1. Pt5PdCo6 [Immm], +0.8% biaxial strain in the (001) plane: PET-OMat-S (machine-learned potential) volume 13.5 Å³/atom
2. LiYO₂ [P4/nmm, #129]: PET-OMat-S (machine-learned potential) volume 12.6 Å³/atom; vs measured: LiYO2 (P21/c): volume = 12.87 Å³/atom (diffraction)
3. Sr₂Cu₂SiGe₅ [Amm2, #38], constrained to the Sr₂Pd₂SiGe₅ lattice: DFT (r2SCAN) mean distance to the nearest neighbour 2.653 Å, mean distance from the Cu site to its 5 nearest neighbours 2.513 Å
4. In₆AlSb₇ [R3m, #160]: DFT (r2SCAN) volume 34.4 Å³/atom
5. Bi₂WO₆ (bismuth tungstate) [Aea2, #41], -3% (001) biaxial strain: hybrid DFT (HSE06) (remark: doubtful) hole mass (harmonic mean over directions) 3.463 m_e
6. ScBiO₃ [Cc, #9]: AM05 theoretical smallest direct gap 2.826 eV
7. CrIr₃ [Cmcm, #63]: DFT-PBEsol formation energy -0.23 eV/atom
8. Ag₃In₅ [Pmmm, #47]: DFT (r2SCAN) density of states within about 0.2 eV of the Fermi level 0.330 states/eV per atom
9. WSe₂ (tungsten diselenide) [P6̄m2, #187], at p = 0.5 GPa: GFN1-xTB (tight binding) mean electron effective mass 0.59 m_e
10. Pu2O2S [P-3m1]: WC net magnetic moment 2.00 μB/atom
11. Fe₂PtNiN [P4/mmm, #123], at p = 15 GPa: MACE-MPA-0 (machine-learned potential) volume 10.4 Å³/atom
12. Pd₅Ag₂Cu₂Sn₃ [Imm2, #44]: HISS density of states within about 0.4 eV of the Fermi level 0.276 states/eV per atom
13. MnIrCoPb [F4̄3m, #216]: DFT-PBEsol bulk modulus 185 GPa
14. MgGa₂O₄ (magnesium gallate) [Pnma, #62]: DFT-PBEsol hole mass (harmonic mean over directions) 5.149 m_e
15. Hf₄Co₃Au [Pm, #6]: HISS (remark: doubtful: it relaxed to a cell whose proportions differ from the given one's by over 8%) volume 16.6 Å³/atom
16. Ca₂PtO₄ [Cmmm, #65]: DFT-PBEsol (remark: without LO-TO splitting) highest zone-center phonon frequency 537 cm-1